DFT results

Ni$_6$LiGe$_4$ (space group R$\bar{3}$m, No. 166)
functional: DFT (PBE)
unit cell dimension a: 5.006 Å
unit-cell parameter c: 19.18 Å

WSnYbO$_6$ (space group P4mm, No. 99)
functional: DFT (PBEsol)
unit cell dimension a: 3.862 Å
unit-cell parameter c: 8.021 Å
density: 7.935 g cm⁻³
average nearest-neighbor distance: 1.979 Å
minimum distance from W to its nearest neighbors: 1.857 Å
longest W–neighbour distance in the first coordination sphere: 1.933 Å

ordered Mg$_{0.5}$Cd$_{0.5}$S$_{0.5}$Se$_{0.5}$ (space group R3m, No. 160), uniaxial strain ∥ [0001]: +2.4%
functional: DFT (PBEsol)
unit cell dimension a: 4.134 Å
unit-cell parameter c: 20.76 Å
density: 4.017 g cm⁻³
average nearest-neighbor distance: 2.507 Å
minimum distance from S to its nearest neighbors: 2.461 Å
longest S–neighbour distance in the first coordination sphere: 2.547 Å

ordered Ba$_{0.5}$Sr$_{0.5}$Zr$_{0.5}$Hf$_{0.5}$O$_3$ (space group Pmmm, No. 47), pressurized to 10 GPa
functional: DFT (PBEsol)
unit cell dimension a: 4.069 Å
lattice parameter b: 5.757 Å
unit-cell parameter c: 5.762 Å
density: 7.266 g cm⁻³
average nearest-neighbor distance: 2.197 Å
minimum distance from Sr to its nearest neighbors: 2.858 Å

VTaTi$_2$C$_4$ (space group C2/m, No. 12), biaxial ε$_∥$ = -3%, (001) plane
functional: DFT (PBEsol)
unit cell dimension a: 9.786 Å
lattice parameter b: 2.953 Å
unit-cell parameter c: 5.347 Å
density: 8.200 g cm⁻³
average nearest-neighbor distance: 2.084 Å
minimum distance from Ti to its nearest neighbors: 2.084 Å

Nb$_4$HfC$_5$ (space group R$\bar{3}$m, No. 166), biaxial ε$_∥$ = -1.2%, (0001) plane
functional: DFT (PBE)
unit cell dimension a: 3.155 Å
unit-cell parameter c: 39.36 Å
density: 8.959 g cm⁻³
average nearest-neighbor distance: 2.236 Å
minimum distance from Nb to its nearest neighbors: 2.221 Å
longest Nb–neighbour distance in the first coordination sphere: 2.248 Å

YSeH (space group P$\bar{6}$m2, No. 187), biaxial ε$_∥$ = +1%, (0001) plane
functional: DFT (PBE)
unit cell dimension a: 3.882 Å
unit-cell parameter c: 3.902 Å
density: 5.506 g cm⁻³
average nearest-neighbor distance: 2.485 Å
minimum distance from Y to its nearest neighbors: 2.241 Å
longest Y–neighbour distance in the first coordination sphere: 2.241 Å
measured: unstrained YSeH (P-6m2): a = 3.833 Å

ordered Mg$_{0.5}$Zn$_{0.5}$Se (space group P3m1, No. 156), biaxial ε$_∥$ = -0.8%, (0001) plane
functional: DFT (PBEsol)
unit cell dimension a: 4.053 Å
unit-cell parameter c: 6.752 Å
density: 4.281 g cm⁻³
average nearest-neighbor distance: 2.468 Å
minimum distance from Mg to its nearest neighbors: 2.521 Å
longest Mg–neighbour distance in the first coordination sphere: 2.581 Å

alpha-magnesium antimonide, uniaxial strain ∥ [0001]: +0.8%
functional: DFT (PBEsol)
unit cell dimension a: 4.548 Å
unit-cell parameter c: 7.237 Å
density: 4.052 g cm⁻³
average nearest-neighbor distance: 2.878 Å
minimum distance from Sb to its nearest neighbors: 2.825 Å
longest Sb–neighbour distance in the first coordination sphere: 3.087 Å
measured: unstrained Mg3Sb2 (P-3m1): a = 4.57, c = 7.22 Å; unstrained Mg3Sb2 (hexagonal, P-3m1): density 3.99 g/cm³ (298 K)

Al$_6$Cu$_3$IrRu$_4$ (space group Amm2, No. 38)
functional: r2SCAN meta-GGA
unit cell dimension a: 3.014 Å
lattice parameter b: 4.124 Å
unit-cell parameter c: 29.57 Å
density: 8.574 g cm⁻³
average nearest-neighbor distance: 2.524 Å
minimum distance from Al to its nearest neighbors: 2.443 Å

Nb$_4$TaHfN$_6$ (space group Pm, No. 6), uniaxial strain ∥ [010]: -1.2%
functional: r2SCAN meta-GGA
unit cell dimension a: 2.958 Å
lattice parameter b: 5.575 Å
unit-cell parameter c: 7.939 Å
density: 10.52 g cm⁻³
average nearest-neighbor distance: 2.197 Å
minimum distance from Nb to its nearest neighbors: 2.188 Å

ordered Hf$_{0.5}$Zr$_{0.25}$Ti$_{0.25}$N (space group Cm, No. 8), biaxial ε$_∥$ = -0.8%, (001) plane
functional: DFT (PBE)
unit cell dimension a: 10.44 Å
lattice parameter b: 3.156 Å
unit-cell parameter c: 5.549 Å
density: 10.19 g cm⁻³
average nearest-neighbor distance: 2.214 Å
minimum distance from Zr to its nearest neighbors: 2.241 Å

ordered MgGe$_{0.5}$Si$_{0.5}$N$_2$ (space group Pc, No. 7), uniaxial strain ∥ [100]: +3.6%
functional: DFT (PBEsol)
unit cell dimension a: 5.269 Å
lattice parameter b: 5.368 Å
unit-cell parameter c: 8.335 Å
density: 3.726 g cm⁻³
average nearest-neighbor distance: 1.855 Å
minimum distance from N to its nearest neighbors: 1.755 Å

HfRhGe (space group P-62m), +2% biaxial strain in the (0001) plane
functional: r2SCAN meta-GGA
unit cell dimension a: 6.701 Å
unit-cell parameter c: 3.816 Å
density: 11.89 g cm⁻³
average nearest-neighbor distance: 2.620 Å
minimum distance from Hf to its nearest neighbors: 2.767 Å
longest Hf–neighbour distance in the first coordination sphere: 3.471 Å
measured: unstrained HfRhGe (P-62m): a = 6.591, c = 3.882 Å (X-ray powder diffraction)

ordered Al$_{0.75}$In$_{0.25}$As (space group P$\bar{4}$3m, No. 215)
functional: DFT (PBE)
unit cell dimension a: 5.840 Å
density: 4.131 g cm⁻³
average nearest-neighbor distance: 2.512 Å

CdPtSi (space group F$\bar{4}$3m, No. 216)
functional: r2SCAN meta-GGA
unit cell dimension a: 6.095 Å
density: 9.844 g cm⁻³
average nearest-neighbor distance: 2.639 Å

hexagonal Fe₂AsBr (space group No. 187), ferromagnetic order
functional: DFT (PBEsol)
unit cell dimension a: 3.617 Å
unit-cell parameter c: 5.858 Å
density: 6.668 g cm⁻³
average nearest-neighbor distance: 2.414 Å

GaCu$_2$BSe$_4$ (space group I$\bar{4}$, No. 82)
functional: DFT (PBEsol)
unit cell dimension a: 5.383 Å
unit-cell parameter c: 10.44 Å
density: 5.746 g cm⁻³
average nearest-neighbor distance: 2.197 Å

ordered SnS$_{1.25}$Se$_{0.75}$ (space group P3m1, No. 156), biaxial ε$_∥$ = -3%, (0001) plane
functional: PBE+D3(BJ)
unit cell dimension a: 3.613 Å
unit-cell parameter c: 24.13 Å
density: 5.306 g cm⁻³
average nearest-neighbor distance: 2.601 Å
minimum distance from Sn to its nearest neighbors: 2.565 Å
longest Sn–neighbour distance in the first coordination sphere: 2.669 Å

Ni$_2$EuGe$_2$ (space group I4/mmm, No. 139), uniaxial strain ∥ [110]: -1%
functional: DFT (PBE)
unit cell dimension a: 4.121 Å
unit-cell parameter c: 10.10 Å
density: 8.033 g cm⁻³
average nearest-neighbor distance: 2.538 Å
minimum distance from Eu to its nearest neighbors: 3.191 Å
longest Eu–neighbour distance in the first coordination sphere: 3.258 Å
measured: unstrained Ni2EuGe2 (CeAl2Ga2 type, I4/mmm): a = 4.133, c = 10.126 Å

Co$_5$Rh$_2$Ru$_2$Ta$_3$ (space group Pmm2, No. 25), biaxial ε$_∥$ = +1.5%, (001) plane
functional: DFT (PBE)
unit cell dimension a: 3.820 Å
lattice parameter b: 3.827 Å
unit-cell parameter c: 11.07 Å
density: 12.78 g cm⁻³
average nearest-neighbor distance: 2.644 Å
minimum distance from Rh to its nearest neighbors: 2.645 Å

ordered In$_{0.5}$Ga$_{0.5}$P (space group R3m, No. 160)
functional: DFT (PBE)
unit cell dimension a: 4.052 Å
unit-cell parameter c: 39.87 Å
density: 4.331 g cm⁻³
average nearest-neighbor distance: 2.446 Å
minimum distance from In to its nearest neighbors: 2.524 Å
longest In–neighbour distance in the first coordination sphere: 2.577 Å

chalcopyrite silver gallium sulfide (space group I$\bar{4}$2d, No. 122)
functional: DFT (PBE)
unit cell dimension a: 5.772 Å
unit-cell parameter c: 10.62 Å
density: 4.538 g cm⁻³
average nearest-neighbor distance: 2.379 Å
measured: a = 5.75 Å (chalcopyrite, 300 K), density 4.58 g/cm³

Si$_2$GeO$_6$ (space group C2, No. 5)
functional: DFT (PBE)
unit cell dimension a: 8.808 Å
lattice parameter b: 5.005 Å
unit-cell parameter c: 5.575 Å
density: 3.038 g cm⁻³
average nearest-neighbor distance: 1.645 Å
β (conventional cell): 90.68 degrees